Relaxed structures from a DFT study of interstitial Ti in In2O3 (Ia-3)

They can include metastable forms and reference structures, such as a clean host or a free molecule. Learned potentials proposed many of the starting structures, and made any amorphous part.

A periodic cell (In32O48Ti, charge +2), relaxed in r2SCAN with forces of up to 0.23 eV/Å left:
81
Lattice="0 0 -10.1568 0 10.1568 0 10.1568 0 0" pbc="T T T"
In 5.061 10.142 -10.141
O 6.488 3.74 -9.184
O 1.411 6.437 -9.158
O 3.369 1.312 -9.141
O 8.66 8.727 -9.127
Ti 1.121 1.122 -9.043
O 9.411 1.293 -8.878
O 1.284 9.41 -8.868
O 6.439 1.006 -8.751
O 1.023 3.366 -8.849
O 6.049 6.507 -8.812
O 4.076 8.715 -8.785
O 3.757 4.126 -8.749
O 8.828 5.966 -8.748
In 5.07 2.563 -7.93
In 10.092 7.54 -7.92
In 2.233 5.07 -7.6
In 7.239 5.087 -7.611
In 7.937 10.142 -7.599
In 3.036 10.02 -7.432
In 5.115 7.584 -7.251
In 10.021 2.728 -7.125
O 1.314 1.022 -6.79
O 3.753 6.035 -6.505
O 6.416 9.196 -6.504
O 4.126 1.414 -6.406
O 6.035 3.657 -6.411
O 8.757 4.212 -6.427
O 0.98 6.488 -6.423
O 9.2 8.753 -6.428
O 8.715 1.377 -6.087
O 1.415 3.757 -6.037
O 6.518 6.424 -6.041
O 3.736 8.756 -5.95
In 10.142 0.021 -5.102
In 2.563 2.231 -5.092
In 5.099 5.098 -5.064
In 2.552 7.238 -5.075
In 7.617 7.964 -5.074
In 5.121 0.002 -5.049
In 7.585 2.912 -5.048
In 0.002 5.114 -5.042
O 1.416 8.827 -4.195
O 6.507 1.351 -4.115
O 3.658 3.752 -4.128
O 8.718 6.426 -4.111
O 3.74 0.979 -3.675
O 1.004 1.411 -3.724
O 9.196 3.658 -3.747
O 1.351 6.047 -3.656
O 4.123 6.516 -3.738
O 6.052 8.718 -3.736
O 6.426 4.121 -3.645
O 8.827 9.218 -3.631
In 10.153 7.583 -2.969
In 5.088 2.551 -2.925
In 2.912 5.114 -2.579
In 2.243 10.092 -2.623
In 7.193 10.153 -2.578
In 7.965 5.088 -2.545
In 10.143 2.563 -2.226
In 5.089 7.617 -2.199
O 8.728 1.036 -1.503
O 4.214 3.736 -1.407
O 1.378 4.075 -1.447
O 6.428 6.052 -1.445
O 1.036 8.659 -1.435
O 3.735 9.199 -1.409
O 5.967 1.415 -1.335
O 9.22 6.53 -1.336
O 8.754 3.734 -0.963
O 3.659 6.416 -0.968
O 6.531 8.827 -0.944
O 1.294 1.283 -0.753
In 9.702 9.702 -0.46
In 7.541 2.242 -0.07
In 2.732 3.036 -0.142
In 0.022 5.06 -0.021
In 5.114 5.121 -0.004
In 7.585 7.193 -0.01
In 2.563 7.936 -0.02

A periodic cell (In32O48Ti, charge +2, atomic moments summing to 1.6 μB), relaxed in r2SCAN with forces of up to 0.15 eV/Å left:
81
Lattice="0 0 -10.1568 0 10.1568 0 10.1568 0 0" pbc="T T T"
In 5.061 10.146 -10.146
O 3.419 1.3 -9.169
O 6.492 3.737 -9.185
O 1.417 6.421 -9.164
Ti 1.112 1.112 -9.052
O 8.658 8.737 -9.138
O 0.994 3.417 -8.861
O 9.336 1.362 -8.834
O 3.754 4.118 -8.751
O 6.05 6.5 -8.814
O 4.1 8.71 -8.789
O 1.328 9.335 -8.798
O 6.422 0.998 -8.746
O 8.829 5.981 -8.743
In 5.067 2.556 -7.938
In 10.115 7.563 -7.933
In 2.224 5.066 -7.607
In 7.244 5.086 -7.614
In 7.939 10.156 -7.6
In 3.031 10.025 -7.456
In 5.117 7.584 -7.253
In 10.026 2.705 -7.132
O 1.302 0.993 -6.742
O 3.749 6.034 -6.511
O 6.418 9.197 -6.504
O 4.119 1.411 -6.409
O 6.035 3.652 -6.415
O 8.761 4.198 -6.435
O 0.978 6.492 -6.426
O 9.198 8.753 -6.432
O 8.711 1.373 -6.062
O 1.412 3.753 -6.045
O 6.516 6.421 -6.042
O 3.728 8.76 -5.964
In 5.113 0 -5.051
In 10.148 0.016 -5.102
In 2.556 2.223 -5.096
In 5.093 5.092 -5.071
In 2.55 7.243 -5.076
In 7.619 7.964 -5.079
In 7.585 2.909 -5.046
In 0.001 5.112 -5.05
O 1.42 8.828 -4.181
O 6.501 1.348 -4.113
O 3.653 3.748 -4.128
O 8.717 6.423 -4.114
O 3.737 0.978 -3.67
O 0.998 1.417 -3.74
O 9.198 3.659 -3.745
O 1.349 6.049 -3.662
O 4.121 6.515 -3.741
O 6.05 8.716 -3.739
O 6.422 4.12 -3.647
O 8.824 9.212 -3.638
In 10.151 7.585 -2.964
In 5.087 2.549 -2.92
In 2.91 5.117 -2.579
In 2.229 10.114 -2.599
In 7.199 10.15 -2.577
In 7.965 5.084 -2.544
In 0 2.562 -2.224
In 5.084 7.618 -2.199
O 8.739 1.024 -1.504
O 1.374 4.1 -1.452
O 4.2 3.728 -1.403
O 6.424 6.049 -1.446
O 1.025 8.658 -1.424
O 3.731 9.197 -1.409
O 5.982 1.419 -1.334
O 9.213 6.523 -1.339
O 8.754 3.731 -0.965
O 3.659 6.418 -0.965
O 6.524 8.823 -0.95
O 1.365 1.327 -0.828
In 9.734 9.733 -0.428
In 2.707 3.03 -0.137
In 7.564 2.229 -0.048
In 0.017 5.06 -0.016
In 5.112 5.113 -0.006
In 7.585 7.198 -0.012
In 2.563 7.939 -0.007

A periodic cell (In32O48Ti, charge +3, atomic moments summing to 0.8 μB), relaxed in r2SCAN with forces of up to 0.25 eV/Å left:
81
Lattice="0 0 -10.1568 0 10.1568 0 10.1568 0 0" pbc="T T T"
In 5.063 10.137 -10.146
O 6.486 3.739 -9.183
O 1.41 6.429 -9.161
O 3.36 1.322 -9.14
O 8.669 8.724 -9.142
Ti 1.145 1.152 -9.014
O 9.412 1.288 -8.872
O 1.29 9.412 -8.873
O 6.433 1.001 -8.754
O 1.026 3.342 -8.839
O 6.05 6.508 -8.812
O 4.077 8.717 -8.788
O 3.753 4.126 -8.75
O 8.829 5.962 -8.748
In 5.072 2.566 -7.929
In 10.092 7.535 -7.922
In 2.235 5.071 -7.595
In 7.238 5.088 -7.611
In 7.94 10.139 -7.607
In 3.046 10.017 -7.439
In 5.117 7.583 -7.251
In 10.016 2.725 -7.113
O 1.323 1.024 -6.811
O 3.754 6.035 -6.505
O 6.419 9.196 -6.508
O 4.125 1.413 -6.409
O 6.035 3.657 -6.41
O 8.756 4.21 -6.426
O 0.98 6.486 -6.424
O 9.203 8.754 -6.435
O 8.718 1.374 -6.086
O 1.414 3.755 -6.037
O 6.518 6.425 -6.042
O 3.735 8.757 -5.954
In 5.123 0.002 -5.051
In 10.136 0.016 -5.099
In 2.567 2.234 -5.091
In 5.101 5.101 -5.062
In 2.553 7.237 -5.075
In 7.617 7.963 -5.076
In 7.582 2.911 -5.046
In 0.002 5.113 -5.039
O 1.414 8.828 -4.2
O 6.507 1.35 -4.113
O 3.657 3.754 -4.127
O 8.717 6.425 -4.112
O 3.738 0.98 -3.677
O 1.002 1.409 -3.732
O 9.197 3.654 -3.743
O 1.351 6.049 -3.655
O 4.121 6.518 -3.738
O 6.051 8.718 -3.738
O 6.426 4.121 -3.644
O 8.823 9.215 -3.634
In 10.149 7.583 -2.971
In 5.089 2.553 -2.926
In 2.912 5.117 -2.579
In 2.241 10.09 -2.628
In 7.192 10.149 -2.578
In 7.964 5.087 -2.546
In 10.141 2.555 -2.222
In 5.088 7.617 -2.199
O 8.727 1.02 -1.493
O 4.212 3.737 -1.407
O 1.377 4.075 -1.443
O 6.426 6.051 -1.446
O 1.021 8.668 -1.437
O 3.728 9.203 -1.408
O 5.963 1.415 -1.335
O 9.217 6.527 -1.34
O 8.755 3.727 -0.96
O 3.655 6.42 -0.966
O 6.528 8.823 -0.946
O 1.291 1.288 -0.75
In 9.738 9.736 -0.425
In 7.535 2.24 -0.072
In 2.729 3.043 -0.147
In 0.017 5.063 -0.027
In 5.112 5.125 -0.003
In 7.585 7.191 -0.014
In 2.556 7.94 -0.022

A periodic cell (In64O96Ti, charge +4), relaxed in r2SCAN:
161
Lattice="-10.1568 -10.1568 0 -10.1568 0 -10.1568 0 -10.1568 -10.1568" pbc="T T T"
O -11.645 -11.589 -19.308
Ti -19.154 -19.143 -19.148
O -14.269 -13.826 -18.959
O -16.561 -16.192 -18.893
In -13.043 -15.254 -17.753
In -12.357 -10.18 -17.759
In -15.234 -12.697 -17.432
In -10.28 -7.45 -17.243
O -8.814 -9.135 -16.999
O -16.556 -14.276 -16.658
O -13.882 -11.132 -16.663
O -16.193 -18.893 -16.561
O -14.277 -16.658 -16.557
O -11.096 -11.554 -16.606
O -18.891 -16.559 -16.192
O -13.801 -13.889 -16.207
O -11.582 -8.792 -16.242
In -17.753 -13.042 -15.253
In -10.164 -10.164 -15.251
In -12.697 -17.432 -15.235
In -15.214 -15.214 -15.214
In -12.704 -12.359 -15.223
In -5.046 -10.157 -15.2
In -7.586 -7.927 -15.239
O -13.826 -18.959 -14.269
O -16.658 -16.557 -14.276
O -11.578 -13.892 -14.27
O -8.738 -11.488 -14.314
O -13.799 -8.831 -14.275
O -9.18 -8.728 -14.007
O -11.131 -16.663 -13.882
O -16.206 -13.802 -13.889
O -14.27 -11.578 -13.892
O -11.123 -6.517 -13.915
O -13.889 -16.207 -13.802
O -18.959 -14.268 -13.826
O -8.832 -14.275 -13.798
O -11.5 -11.118 -13.834
O -6.429 -9.181 -13.827
In -15.254 -17.753 -13.043
In -10.167 -12.694 -13.045
In -17.432 -15.234 -12.697
In -12.359 -15.223 -12.704
In -13.046 -10.167 -12.694
In -7.955 -10.173 -12.718
In -2.966 -10.166 -12.75
In -12.36 -5.091 -12.698
In -10.18 -17.76 -12.356
In -15.223 -12.704 -12.359
In -5.091 -12.698 -12.361
In -10.162 -7.626 -12.379
O -11.589 -19.309 -11.644
O -8.791 -16.244 -11.58
O -13.892 -14.27 -11.578
O -19.309 -11.645 -11.589
O -16.606 -11.097 -11.556
O -6.412 -11.143 -11.595
O -11.515 -9.183 -11.593
O -8.827 -6.046 -11.596
O -11.118 -13.835 -11.5
O -9.183 -11.592 -11.514
O -14.314 -8.737 -11.489
O -4.156 -8.743 -11.51
O -6.061 -6.496 -11.503
O -11.121 -3.614 -11.494
O -8.746 -8.824 -11.173
O -11.554 -16.607 -11.096
O -16.663 -13.882 -11.131
O -6.517 -13.915 -11.124
O -13.835 -11.5 -11.118
O -3.614 -11.494 -11.121
O -11.595 -6.413 -11.143
In -7.448 -17.249 -10.281
In -10.164 -15.251 -10.165
In -12.694 -13.045 -10.168
In -17.76 -12.356 -10.18
In -7.626 -12.379 -10.162
In -15.252 -10.163 -10.164
In -10.17 -10.17 -10.17
In -5.081 -10.18 -10.157
In -12.718 -7.955 -10.173
In -2.62 -7.93 -10.221
In -7.623 -7.29 -10.172
In -10.157 -5.081 -10.18
In -5.096 -5.076 -10.166
In -15.199 -5.045 -10.157
In -12.75 -2.966 -10.166
O -8.728 -14.008 -9.179
O -11.592 -11.515 -9.184
O -6.485 -8.827 -9.192
O -13.828 -6.429 -9.182
O -3.666 -6.416 -9.195
O -8.764 -3.63 -9.168
O -16.991 -8.814 -9.138
O -0.717 -8.892 -8.866
O -8.865 -0.712 -8.891
O -9.135 -17.005 -8.813
O -14.275 -13.798 -8.832
O -16.242 -11.582 -8.792
O -6.046 -11.596 -8.827
O -3.631 -9.168 -8.764
O -11.172 -8.747 -8.824
O -9.192 -6.484 -8.827
O -11.488 -14.315 -8.737
O -8.823 -11.173 -8.746
O -14.004 -9.179 -8.728
O -6.43 -6.047 -8.745
O -11.51 -4.155 -8.742
In -10.173 -12.718 -7.955
In -5.093 -7.619 -7.964
In -15.239 -7.587 -7.928
In -10.221 -2.619 -7.93
In -7.926 -15.238 -7.586
In -12.379 -10.162 -7.627
In -7.29 -10.172 -7.623
In -7.964 -5.093 -7.619
In -2.924 -5.061 -7.636
In -17.248 -10.28 -7.454
In -10.171 -7.623 -7.29
In -5.055 -2.583 -7.26
O -13.915 -11.124 -6.517
O -8.827 -9.192 -6.484
O -11.503 -6.062 -6.496
O -6.434 -4.115 -6.51
O -9.181 -13.827 -6.429
O -11.143 -11.596 -6.412
O -6.047 -8.745 -6.43
O -4.115 -6.509 -6.433
O -1.399 -5.954 -6.447
O -9.195 -3.666 -6.416
O -6.495 -11.503 -6.061
O -11.596 -8.827 -6.047
O -8.745 -6.43 -6.048
O -3.659 -3.748 -6.047
O -6.449 -1.399 -5.957
In -12.699 -12.36 -5.091
In -10.18 -10.157 -5.081
In -5.076 -10.166 -5.095
In -7.619 -7.964 -5.093
In -2.584 -7.259 -5.054
In -10.166 -5.096 -5.076
In -5.09 -5.089 -5.09
In -7.636 -2.923 -5.062
In -10.157 -15.198 -5.045
O -8.743 -11.509 -4.156
O -6.51 -6.433 -4.115
O -1.452 -3.751 -4.111
O -4.112 -1.452 -3.751
O -6.416 -9.194 -3.666
O -3.748 -6.046 -3.658
O -6.047 -3.658 -3.748
O -11.495 -11.121 -3.615
O -9.168 -8.764 -3.631
In -10.167 -12.749 -2.966
In -5.062 -7.635 -2.924
In -7.93 -10.221 -2.62
In -7.26 -5.055 -2.584
O -3.751 -4.111 -1.452
O -5.954 -6.447 -1.4
O -8.891 -8.865 -0.713
In -0.427 -0.429 -0.427

A periodic cell (In32O48Ti, charge +4), relaxed in r2SCAN:
81
Lattice="0 0 -10.1568 0 10.1568 0 10.1568 0 0" pbc="T T T"
In 10.137 0.062 -10.153
In 0.064 5.079 -10.138
O 3.616 1.378 -9.199
O 6.492 3.817 -9.231
O 1.462 6.413 -9.163
O 8.441 8.785 -8.999
O 4 8.78 -8.89
O 6.344 1.078 -8.781
O 9.162 1.463 -8.82
O 0.978 3.666 -8.799
O 3.772 4.176 -8.758
O 6.232 6.788 -8.781
O 1.258 9.23 -8.74
O 8.782 6.235 -8.445
In 5.004 2.58 -7.97
In 0.29 7.626 -7.854
In 2.847 0.061 -7.652
In 7.851 0.294 -7.608
In 7.383 4.786 -7.629
In 2.23 5.014 -7.582
Ti 7.614 7.621 -7.613
In 4.782 7.604 -7.384
In 0.074 2.498 -7.264
O 6.448 9 -6.797
O 1.305 0.901 -6.476
O 8.89 4.001 -6.454
O 3.817 6.001 -6.492
O 4.1 1.41 -6.435
O 6.073 3.616 -6.415
O 9 8.44 -6.447
O 1.076 6.453 -6.346
O 6.794 6.45 -6.229
O 3.616 8.819 -6.072
O 8.742 1.259 -6.004
O 1.461 3.698 -6.035
In 5.099 5.016 -5.081
In 5.015 10.153 -5.097
In 2.534 2.167 -5.049
In 7.652 2.846 -5.016
In 0.06 5.017 -5.018
In 2.58 7.263 -5.004
In 10.153 10.135 -5.016
In 7.607 7.85 -4.782
O 6.476 1.304 -4.176
O 3.66 3.726 -4.125
O 1.41 8.798 -4.099
O 8.782 6.343 -3.999
O 4.177 6.476 -3.772
O 6.002 8.741 -3.817
O 3.726 0.953 -3.66
O 0.953 1.416 -3.726
O 9.198 3.615 -3.7
O 6.436 4.099 -3.667
O 1.379 6.035 -3.617
O 8.819 9.162 -3.614
In 5.05 2.534 -2.91
In 0.063 7.581 -2.846
In 7.264 0.072 -2.579
In 2.168 0.028 -2.534
In 2.911 5.048 -2.544
In 7.971 5.003 -2.497
In 0.028 2.542 -2.168
In 5.017 7.651 -2.229
O 6.416 6.071 -1.461
O 3.7 9.197 -1.461
O 8.799 0.978 -1.41
O 6.036 1.459 -1.379
O 4.125 3.659 -1.351
O 1.352 4.123 -1.419
O 9.233 6.492 -1.26
O 0.901 8.758 -1.304
O 6.455 8.887 -1.075
O 1.418 1.35 -0.952
O 3.667 6.435 -0.978
O 8.759 3.771 -0.903
In 7.629 7.378 -0.288
In 5.019 0.058 -0.059
In 7.582 2.231 -0.062
In 5.081 5.097 -0.062
In 2.497 7.97 -0.073
In 2.543 2.909 -0.029

A periodic cell (In32O48Ti, charge +4), relaxed in HSE06 with forces of up to 0.11 eV/Å left:
81
Lattice="0 0 -10.1568 0 10.1568 0 10.1568 0 0" pbc="T T T"
O 6.478 3.736 -9.185
O 1.397 6.435 -9.162
O 8.681 8.713 -9.161
O 3.34 1.354 -9.138
Ti 1.158 1.167 -9
O 9.457 1.255 -8.859
O 1.305 9.459 -8.903
O 6.44 1.001 -8.766
O 1.03 3.32 -8.806
O 8.82 5.963 -8.751
O 6.053 6.502 -8.811
O 4.081 8.741 -8.795
O 3.753 4.144 -8.74
In 5.081 2.578 -7.93
In 10.079 7.515 -7.922
In 2.236 5.082 -7.582
In 7.242 5.084 -7.608
In 7.951 10.136 -7.612
In 3.08 10.05 -7.457
In 5.118 7.585 -7.256
In 10.051 2.708 -7.078
O 1.355 1.029 -6.832
O 3.751 6.049 -6.498
O 6.429 9.194 -6.511
O 4.143 1.422 -6.41
O 6.048 3.664 -6.413
O 8.768 4.188 -6.432
O 0.979 6.479 -6.426
O 9.203 8.754 -6.448
O 8.742 1.367 -6.082
O 1.424 3.755 -6.019
O 6.512 6.426 -6.049
O 3.73 8.768 -5.975
In 5.128 0.001 -5.055
In 2.581 2.233 -5.082
In 5.098 5.098 -5.065
In 2.555 7.242 -5.078
In 7.612 7.958 -5.079
In 10.132 10.153 -5.089
In 7.585 2.907 -5.045
In 0.002 5.109 -5.033
O 1.412 8.819 -4.198
O 6.503 1.351 -4.111
O 3.664 3.75 -4.114
O 8.72 6.421 -4.114
O 3.736 0.979 -3.684
O 1.001 1.397 -3.725
O 9.195 3.651 -3.733
O 6.427 4.113 -3.652
O 1.352 6.053 -3.66
O 4.114 6.511 -3.736
O 6.048 8.721 -3.742
O 8.818 9.198 -3.65
In 10.143 7.573 -2.97
In 5.085 2.554 -2.922
In 2.907 5.118 -2.577
In 7.958 5.083 -2.55
In 2.24 10.078 -2.647
In 7.193 10.143 -2.589
In 10.137 2.55 -2.211
In 5.083 7.612 -2.204
O 8.716 1 -1.481
O 4.19 3.731 -1.396
O 1.369 4.08 -1.419
O 6.421 6.048 -1.442
O 1.001 8.681 -1.448
O 3.715 9.203 -1.409
O 5.965 1.412 -1.344
O 9.198 6.513 -1.345
O 8.755 3.714 -0.959
O 3.651 6.43 -0.968
O 6.513 8.818 -0.964
O 1.261 1.304 -0.704
In 9.742 9.74 -0.42
In 7.515 2.24 -0.085
In 2.711 3.078 -0.114
In 5.108 5.129 -0.005
In 10.154 5.074 -0.032
In 7.573 7.193 -0.019
In 2.551 7.952 -0.025
In 5.072 10.133 -0.008

A periodic cell (In32O48Ti, charge +3, net moment 1 μB), relaxed in HSE06:
81
Lattice="0 0 -10.1568 0 10.1568 0 10.1568 0 0" pbc="T T T"
O 3.4 1.318 -9.166
O 6.487 3.734 -9.185
O 1.41 6.425 -9.168
O 8.675 8.739 -9.165
Ti 1.142 1.137 -9.017
O 6.426 0.998 -8.756
O 9.369 1.338 -8.83
O 0.992 3.429 -8.844
O 3.749 4.121 -8.754
O 6.054 6.496 -8.814
O 4.107 8.724 -8.791
O 1.333 9.345 -8.818
O 8.825 5.993 -8.743
In 5.069 2.562 -7.94
In 10.119 7.563 -7.94
In 2.221 5.069 -7.605
In 7.247 5.083 -7.614
In 7.951 10.155 -7.608
In 3.046 10.03 -7.464
In 5.119 7.581 -7.256
In 10.038 2.697 -7.116
O 1.322 0.989 -6.742
O 3.744 6.038 -6.509
O 6.428 9.195 -6.508
O 4.126 1.408 -6.415
O 6.04 3.656 -6.419
O 8.765 4.187 -6.436
O 0.978 6.487 -6.43
O 9.195 8.752 -6.445
O 8.723 1.373 -6.063
O 1.412 3.748 -6.039
O 6.512 6.421 -6.048
O 3.731 8.762 -5.974
In 5.118 -0.001 -5.054
In 10.148 0.001 -5.102
In 2.561 2.219 -5.094
In 5.09 5.089 -5.074
In 2.549 7.245 -5.081
In 7.617 7.961 -5.081
In 7.583 2.906 -5.046
In 0 5.109 -5.047
O 1.421 8.825 -4.173
O 6.497 1.349 -4.108
O 3.655 3.744 -4.125
O 8.722 6.423 -4.114
O 3.733 0.977 -3.677
O 0.994 1.41 -3.74
O 9.195 3.656 -3.736
O 6.421 4.114 -3.652
O 1.349 6.054 -3.668
O 4.115 6.51 -3.742
O 6.05 8.72 -3.741
O 8.82 9.202 -3.649
In 10.147 7.581 -2.963
In 5.081 2.549 -2.918
In 2.907 5.117 -2.581
In 2.223 10.12 -2.601
In 7.201 10.145 -2.582
In 7.961 5.083 -2.547
In -0.001 2.555 -2.212
In 5.082 7.616 -2.203
O 8.731 1 -1.484
O 4.185 3.727 -1.399
O 1.37 4.107 -1.442
O 6.423 6.049 -1.441
O 1 8.674 -1.428
O 3.718 9.195 -1.41
O 5.984 1.419 -1.339
O 9.201 6.514 -1.344
O 8.751 3.718 -0.968
O 3.657 6.428 -0.969
O 6.513 8.819 -0.962
O 1.341 1.331 -0.819
In 9.776 9.774 -0.391
In 7.554 2.227 -0.052
In 2.69 3.046 -0.131
In 0.001 5.063 -0.015
In 5.108 5.116 -0.007
In 7.581 7.202 -0.016
In 2.556 7.95 -0.007
In 5.061 10.146 -0.005

A periodic cell (In32O48Ti, charge +2, net moment 2 μB), relaxed in HSE06 with forces of up to 0.13 eV/Å left:
81
Lattice="0 0 -10.1568 0 10.1568 0 10.1568 0 0" pbc="T T T"
O 3.42 1.31 -9.171
O 6.49 3.735 -9.185
O 1.415 6.42 -9.166
O 8.666 8.736 -9.148
Ti 1.126 1.125 -9.039
O 0.992 3.419 -8.853
O 9.345 1.351 -8.83
O 3.751 4.118 -8.753
O 6.054 6.495 -8.812
O 4.107 8.719 -8.79
O 1.332 9.344 -8.809
O 6.421 0.997 -8.748
O 8.828 5.994 -8.741
In 5.069 2.556 -7.941
In 10.125 7.569 -7.938
In 7.949 0.004 -7.604
In 2.222 5.068 -7.606
In 7.249 5.082 -7.616
In 3.034 10.033 -7.469
In 5.116 7.584 -7.257
In 10.034 2.693 -7.129
O 1.312 0.991 -6.74
O 3.745 6.039 -6.507
O 6.425 9.195 -6.504
O 4.119 1.409 -6.412
O 6.04 3.655 -6.418
O 8.766 4.187 -6.436
O 0.978 6.489 -6.427
O 9.193 8.751 -6.437
O 8.72 1.373 -6.056
O 1.411 3.751 -6.044
O 6.512 6.421 -6.048
O 3.727 8.765 -5.975
In 5.114 0 -5.053
In 10.152 0.006 -5.104
In 2.557 2.221 -5.095
In 5.089 5.088 -5.074
In 2.547 7.249 -5.08
In 7.619 7.963 -5.079
In 7.585 2.906 -5.047
In 0.001 5.109 -5.049
O 1.422 8.827 -4.168
O 6.496 1.35 -4.109
O 3.655 3.744 -4.123
O 8.72 6.422 -4.113
O 3.736 0.977 -3.674
O 0.997 1.414 -3.742
O 9.196 3.658 -3.738
O 6.422 4.114 -3.651
O 1.351 6.054 -3.667
O 4.115 6.511 -3.741
O 6.05 8.72 -3.74
O 8.824 9.205 -3.645
In 10.149 7.581 -2.963
In 5.082 2.546 -2.914
In 2.906 5.115 -2.578
In 2.225 10.125 -2.593
In 7.201 10.148 -2.581
In 7.964 5.083 -2.544
In 0.005 2.558 -2.214
In 5.083 7.619 -2.2
O 8.737 1.014 -1.496
O 4.188 3.726 -1.398
O 1.373 4.106 -1.443
O 6.423 6.05 -1.443
O 1.014 8.665 -1.426
O 3.725 9.192 -1.411
O 5.994 1.421 -1.336
O 9.206 6.517 -1.339
O 8.751 3.725 -0.97
O 3.659 6.424 -0.967
O 6.518 8.823 -0.957
O 1.355 1.332 -0.819
In 9.737 9.736 -0.425
In 2.695 3.033 -0.129
In 7.569 2.224 -0.038
In 0.007 5.058 -0.011
In 5.11 5.114 -0.005
In 7.582 7.2 -0.014
In 2.559 7.949 -0.001
In 5.058 10.152 0.001

A periodic cell (In32O48Ti, charge +3, net moment 1 μB), relaxed in HSE06 with forces of up to 0.24 eV/Å left:
81
Lattice="0 0 -10.1568 0 10.1568 0 10.1568 0 0" pbc="T T T"
O 3.448 1.327 -9.173
O 6.478 3.734 -9.188
O 1.401 6.446 -9.164
O 8.68 8.726 -9.158
Ti 1.117 1.119 -9.048
O 6.447 0.999 -8.762
O 9.376 1.33 -8.807
O 0.991 3.443 -8.836
O 3.745 4.132 -8.752
O 6.053 6.494 -8.811
O 4.111 8.724 -8.792
O 1.356 9.378 -8.831
O 8.817 5.981 -8.744
In 5.066 2.558 -7.949
In 10.1 7.539 -7.93
In 7.956 0.002 -7.603
In 2.214 5.065 -7.604
In 7.242 5.078 -7.611
In 3.05 10.041 -7.469
In 5.118 7.583 -7.256
In 10.042 2.693 -7.112
O 1.328 0.991 -6.714
O 3.74 6.038 -6.508
O 6.433 9.194 -6.506
O 4.133 1.41 -6.418
O 6.038 3.655 -6.423
O 8.763 4.184 -6.432
O 0.975 6.477 -6.428
O 9.2 8.751 -6.446
O 8.725 1.37 -6.051
O 1.411 3.745 -6.031
O 6.509 6.422 -6.046
O 3.731 8.762 -5.978
In 5.121 0 -5.061
In 10.153 0.005 -5.101
In 2.559 2.213 -5.097
In 5.088 5.087 -5.075
In 2.552 7.241 -5.084
In 7.617 7.961 -5.081
In 7.584 2.906 -5.045
In 0.001 5.102 -5.042
O 1.42 8.816 -4.18
O 6.495 1.351 -4.11
O 3.655 3.74 -4.125
O 8.722 6.422 -4.115
O 3.735 0.975 -3.685
O 0.999 1.4 -3.716
O 9.195 3.656 -3.73
O 6.423 4.116 -3.655
O 1.351 6.053 -3.668
O 4.117 6.508 -3.74
O 6.048 8.722 -3.74
O 8.821 9.2 -3.649
In 10.149 7.575 -2.965
In 5.079 2.551 -2.922
In 2.907 5.118 -2.579
In 2.233 10.1 -2.623
In 7.198 10.149 -2.587
In 7.962 5.081 -2.546
In 0.003 2.559 -2.207
In 5.082 7.617 -2.201
O 8.729 1.003 -1.482
O 4.186 3.732 -1.401
O 1.371 4.112 -1.438
O 6.423 6.048 -1.441
O 1.004 8.681 -1.435
O 3.717 9.199 -1.411
O 5.983 1.419 -1.347
O 9.201 6.513 -1.342
O 8.752 3.716 -0.964
O 3.657 6.433 -0.968
O 6.515 8.82 -0.962
O 1.334 1.357 -0.787
In 9.744 9.743 -0.417
In 7.54 2.232 -0.062
In 2.696 3.05 -0.122
In 0.006 5.061 -0.01
In 5.103 5.121 -0.005
In 7.576 7.196 -0.014
In 2.56 7.955 -0.004
In 5.062 10.152 -0.001

A periodic cell (In32O48Ti, charge +4), relaxed in DD-RSH-CAM with forces of up to 0.16 eV/Å left:
81
Lattice="0 0 -10.1568 0 10.1568 0 10.1568 0 0" pbc="T T T"
O 6.461 3.731 -9.187
O 1.384 6.444 -9.162
O 8.692 8.697 -9.173
O 3.331 1.373 -9.125
Ti 1.169 1.177 -8.989
O 1.335 9.481 -8.934
O 6.449 1.001 -8.78
O 9.481 1.223 -8.83
O 1.043 3.307 -8.786
O 8.811 5.955 -8.758
O 6.059 6.495 -8.806
O 4.095 8.752 -8.8
O 3.749 4.159 -8.738
In 5.085 2.589 -7.928
In 10.063 7.493 -7.919
In 2.238 5.087 -7.571
In 7.244 5.076 -7.606
In 7.964 10.133 -7.615
In 3.098 10.068 -7.471
In 5.12 7.586 -7.257
In 10.069 2.695 -7.059
O 1.375 1.041 -6.843
O 3.749 6.055 -6.486
O 9.2 8.749 -6.457
O 6.443 9.191 -6.508
O 4.158 1.424 -6.412
O 6.054 3.675 -6.415
O 8.773 4.173 -6.426
O 0.977 6.463 -6.431
O 8.754 1.362 -6.068
O 6.507 6.428 -6.054
O 1.426 3.752 -6.003
O 3.736 8.774 -5.991
In 5.135 0.001 -5.059
In 2.592 2.236 -5.077
In 5.1 5.1 -5.063
In 2.558 7.245 -5.085
In 7.608 7.952 -5.079
In 10.119 10.14 -5.081
In 7.586 2.906 -5.043
In 0.002 5.104 -5.027
O 1.405 8.81 -4.206
O 6.496 1.356 -4.105
O 3.676 3.748 -4.108
O 8.728 6.42 -4.116
O 3.731 0.976 -3.7
O 1.001 1.383 -3.716
O 9.192 3.655 -3.719
O 6.429 4.109 -3.657
O 1.357 6.059 -3.666
O 4.109 6.506 -3.734
O 6.047 8.728 -3.742
O 8.807 9.185 -3.664
In 10.141 7.569 -2.969
In 5.077 2.557 -2.919
In 2.244 10.062 -2.669
In 2.907 5.12 -2.576
In 7.952 5.084 -2.555
In 7.194 10.14 -2.593
In 10.134 2.547 -2.199
In 5.084 7.609 -2.21
O 8.7 0.989 -1.47
O 0.99 8.691 -1.464
O 5.957 1.405 -1.353
O 4.174 3.737 -1.391
O 1.363 4.094 -1.407
O 6.42 6.047 -1.435
O 9.185 6.499 -1.357
O 3.705 9.2 -1.413
O 8.75 3.705 -0.962
O 3.654 6.443 -0.971
O 6.498 8.807 -0.977
O 1.23 1.334 -0.68
In 9.766 9.763 -0.397
In 7.493 2.243 -0.1
In 2.698 3.096 -0.096
In 5.103 5.135 -0.005
In 10.141 5.083 -0.045
In 7.569 7.194 -0.022
In 2.548 7.964 -0.028
In 5.079 10.122 -0.022
